Simulation summary

When C40 titanium disilicide (P6₂22) is calculated with HSE, the electronic DOS in a window of about ±0.2 eV centered on the Fermi energy is 0.306 states/eV per atom.
When VPt₄Si₅ (P3m1) ((0001) biaxial strain, ε = +2.4%) is calculated with WC, the electronic DOS in a window of about ±0.2 eV centered on the Fermi energy is 0.382 states/eV per atom.
We ran LDA on HfZr₂S₃Te₃ (Cm) and found that its electronic DOS in a window of about ±0.2 eV centered on the Fermi energy is 0.183 states/eV per atom.
We ran r²SCAN+D3(BJ) on Pt3Se4Te2 (Cm) (at 6 GPa) and found that its electronic DOS in a window of about ±0.2 eV centered on the Fermi energy is 0.296 states/eV per atom.
We ran optB88-vdW+U on NpOSe (P4/nmm) (remark: doubtful: the cells may be in different spin or electronic states, so their differences needn't come from the stated change) and found that its electronic DOS in a window of about ±0.2 eV centered on the Fermi energy is 1.032 states/eV per atom, its spin polarisation in the vicinity of the Fermi level is 78.21 % and its largest single-site spin moment (m_max) is 3.382 Bohr magnetons.
When Co₇Au₂ (P-31m) is calculated with rMS-RPBEl, the electronic DOS in a window of about ±0.2 eV centered on the Fermi energy is 0.808 states/eV per atom, the spin polarisation in the vicinity of the Fermi level is -64.09 % and the largest single-site spin moment (m_max) is 1.854 Bohr magnetons.
We ran GGA-PBEsol on Hf₄Si₂CN (P-3m1) and found that its electronic DOS in a window of about ±0.2 eV centered on the Fermi energy is 0.330 states/eV per atom, its Hill shear modulus is 113.6 GPa, its aggregate Young's modulus Y (VRH) is 282.0 GPa, its elastic stiffness coefficient c11 is 299.1 GPa, its elastic stiffness coefficient c12 is 98.11 GPa and its elastic stiffness coefficient c13 is 131.2 GPa.
When HfNi7 (P-6m2) is calculated with LDA, the electronic DOS in a window of about ±0.2 eV centered on the Fermi energy is 1.590 states/eV per atom, the spin polarisation in the vicinity of the Fermi level is -39.41 % and the largest single-site spin moment (m_max) is 0.293 Bohr magnetons.
We ran GGA-PBEsol on La₂Mn₂CGe₂ (C2/m) (remark: doubtful: the average over energy may be far from the value at the Fermi level itself, and can even change the other way) and found that its electronic DOS in a window of about ±0.2 eV centered on the Fermi energy is 0.921 states/eV per atom.
When LaPt₃ (Pm-3m) is calculated with GGA-PBEsol, the electronic DOS in a window of about ±0.2 eV centered on the Fermi energy is 0.593 states/eV per atom, the ⟨vF⟩ is 4.536 10⁵ m/s, the Hill shear modulus is 60.96 GPa, the aggregate Young's modulus Y (VRH) is 163.5 GPa, the elastic stiffness coefficient c11 is 235.3 GPa and the elastic stiffness coefficient c12 is 139.8 GPa.
We ran PBEsol+SOC on UV₂O₆ (C2/m) (remark: doubtful) and found that its electronic DOS in a window of about ±0.2 eV centered on the Fermi energy is 0.862 states/eV per atom.
When MnCo3 (P63/mmc) (+1% biaxial strain in the (0001) plane) is calculated with r²SCAN, the electronic DOS in a window of about ±0.2 eV centered on the Fermi energy is 0.919 states/eV per atom, the spin polarisation in the vicinity of the Fermi level is -68.89 % and the largest single-site spin moment (m_max) is 3.517 Bohr magnetons. Experimentally, unstrained Co0.75Mn0.25 (alloy, Fm-3m) has an ordered moment of 0.6 μB (for Co, average moment).
We ran PBEsol+D3(BJ) on Zn₃Al₄Ga (R-3m) (under +1.2% shear between [1-100] and [11-20]) and found that its electronic DOS in a window of about ±0.2 eV centered on the Fermi energy is 0.341 states/eV per atom.
We ran HLE17 on BaCaHg₂As₂ (P-3m1) and found that its electronic DOS in a window of about ±0.2 eV centered on the Fermi energy is 0.376 states/eV per atom.
We ran mBEEF on W₂ReSSe₅ (Cm) and found that its electronic DOS in a window of about ±0.2 eV centered on the Fermi energy is 0.446 states/eV per atom.
We ran LDA on TaTi2SiC4 (P3m1) and found that its electronic DOS in a window of about ±0.2 eV centered on the Fermi energy is 0.361 states/eV per atom.
We ran r²SCAN+D3(BJ) on V₂MoTe₆ (C2/m) (-0.75% strain applied along the [100] axis) (remark: doubtful) and found that its electronic DOS in a window of about ±0.2 eV centered on the Fermi energy is 0.348 states/eV per atom.
When PtAgRu6 (P2/m) (on the lattice of CoAgRu6) is calculated with GGA-PBEsol, the electronic DOS in a window of about ±0.2 eV centered on the Fermi energy is 0.880 states/eV per atom, the Hill shear modulus is 178.1 GPa, the aggregate Young's modulus Y (VRH) is 456.3 GPa, the VRH Poisson's ratio is 0.281, the aggregate compressional wave velocity VP is 6.456 km/s and the transverse wave speed cT in a polycrystalline solid is 3.562 km/s.
We ran LDA on HgTe (P63/mmc) and found that its electronic DOS in a window of about ±0.2 eV centered on the Fermi energy is 0.511 states/eV per atom.
When HfMoCN (R3m) is calculated with LDA, the electronic DOS in a window of about ±0.2 eV centered on the Fermi energy is 0.392 states/eV per atom and the ⟨vF⟩ is 5.196 10⁵ m/s.
When VAu (P4/mmm) (-1.5% strain applied along the [001] axis) is calculated with GGA-PBEsol, the electronic DOS in a window of about ±0.2 eV centered on the Fermi energy is 1.301 states/eV per atom, the ⟨vF⟩ is 3.372 10⁵ m/s, the strain energy is 1.431 meV atom⁻¹ and the uniaxial normal stress (compression negative) is -1.720 GPa.
We ran optB88-vdW on YHgSTe (R-3m) and found that its electronic DOS in a window of about ±0.2 eV centered on the Fermi energy is 0.600 states/eV per atom.
We ran HSE03 on Pd₈AgAu (P2/m) and found that its electronic DOS in a window of about ±0.2 eV centered on the Fermi energy is 1.251 states/eV per atom.
When Hg2SnS2Te (I4/mmm) (at 4.5 GPa) is calculated with EV93, the electronic DOS in a window of about ±0.2 eV centered on the Fermi energy is 0.277 states/eV per atom.